Formula & Symmetry & System & experimental value & Functional & Result \\
\hline
alumotantite (aluminum orthotantalate) & - & -0.5% isotropic strain within the (010) plane & AlTaO4 (Pbcn): a = 4.473, b = 11.308, c = 4.775 Å (diffraction, on the paper's own axes); unstrained AlTaO4 (alumotantite, Pbcn): density 7.47 g/cm³ & PBEsol & length of lattice vector a 4.452 Å; b 11.35 Å; unit-cell parameter c 4.743 Å; mass density 7.539 g/cm3; mean distance to the closest neighbouring atom 1.886 Å; shortest Ta nearest-neighbour distance 1.917 Å \\
GaHF & F-43m & at 12 GPa & - & PBE & length of lattice vector a 5.006 Å; mass density 4.751 g/cm3; mean distance to the closest neighbouring atom 2.168 Å; average distance from the Ga site to its 8 nearest neighbors 2.168 Å \\